Computed values

crystal	space group	system	measured	functional	remark	volume per atom [Å3/atom]
ordered Mg₀.₅Hg₀.₅S	Cm, #8	-	-	PET-OMat-S (machine-learned potential)	-	24.9
ordered WSTe₀.₇₅Se₀.₂₅	Cm, #8	-	-	r²SCAN+D3(BJ)	-	20.9
C₈H₆Cl₄	P1̄, #2	-	-	r²SCAN+D4	-	13.4
MnTl₂F₅	P4/mmm, #123	-	-	DFT (PBEsol)	-	18.3
V₂Lu	P6/mmm, #191	-	-	SevenNet-l3i5 (machine-learned potential)	-	18.4
K2ScTlCl6	R3	R3 order with 20% unlike pairs	-	DFT (PBEsol)	-	30.4
Al₃Pd₂Y	P6/mmm, #191	-	-	hybrid DFT (HSE06)	-	17.5
Ti4MoSe8	C2/m	-	-	DFT (PBEsol)	-	19.7
AlCoFe	P6₃/mmc, #194	-	-	DFT (r2SCAN)	doubtful	12.1
AgAl₅	Pmma, #51	-	-	DFT (PBEsol)	-	16.5
Rb2PbSn2Se4	C2/m	-	-	DFT (PBEsol)	-	31.6
ordered In₀.₂Ga₀.₈P₀.₆Sb₀.₄	Imm2, #44	-0.8% uniaxial deformation along [001]	-	N12	-	24.0
NiNb₂As	P2₁/m, #11	-	-	HISS	-	15.0
In₃BN₂P₂	P3m1, #156	6 GPa	-	DFT (PBEsol)	-	15.9
WTl₆O₁₂	R3̄, #148	-	-	PET-OMat-S (machine-learned potential)	-	14.3
BeCN2	I-42d	-0.75% biaxial strain in the (001) plane	-	PET-MAD-S 1.6 (machine-learned potential)	-	9.3
orthorhombic CsPbBr3	Pnma	-1% biaxial strain in the (010) plane	unstrained CsPbBr3 (Pnma): volume 39.83 Å³/atom (diffraction)	DFT (PBEsol)	-	36.3
C13H16Ru	P-1	at 6 GPa	C13H16Ru (P-1) at ambient pressure: volume 8.54 Å³/atom (100 K, diffraction)	rVV10	-	6.9
InB₂N₃	P6₃/m, #176	1 GPa	-	rVV10	-	11.2
Sn₂As₃O₁₀	Cm, #8	-	-	DFT (r2SCAN)	-	14.1
SnCrSrCdO₆	F4̄3m, #216	-	-	MACE-MPA-0 (machine-learned potential)	-	12.5
FeRbCs₂F₆	I4/m, #87	magnetic ordering: ferromagnetic	-	DFT (PBEsol)	-	19.3
NiPt₃MnFe	P4mm, #99	2 GPa	-	DFT (PBEsol)	not the ground state	13.3
Al₄PtCoRh₂	R3̄m, #166	biaxial ε_∥ = +2%, (0001) plane	-	MACE-MPA-0 (machine-learned potential)	-	13.7
HfCl₂	Fmm2, #42	-	-	optB88-vdW	-	21.0
AgK₃H₄	Imm2, #44	-	-	DFT (PBEsol)	-	18.9
Ru₂VTi₃Si₄	Amm2, #38	-1.5% uniaxial deformation along [010]	-	MACE-MPA-0 (machine-learned potential)	doubtful: it relaxed to a cell whose proportions differ from the given one's by over 8%	14.2
CdHg4SeTe4	Imm2	-3% biaxial strain in the (001) plane	-	DFT (PBEsol)	-	32.5
Ti4In2Sn5Ge	Cm	-	-	DFT (r2SCAN)	-	20.4
CuIrC₄	Cmmm, #65	-	-	DFT (PBEsol)	-	10.6
ZrBa₂STe₂Se	Immm, #71	-	-	MS-PBEl	-	33.7
chalcopyrite AlCuS₂	-	biaxial ε_∥ = +0.5%, (001) plane	unstrained AlCuS2 (I-42d): volume 18.38 Å³/atom (diffraction)	DFT (r2SCAN)	-	18.4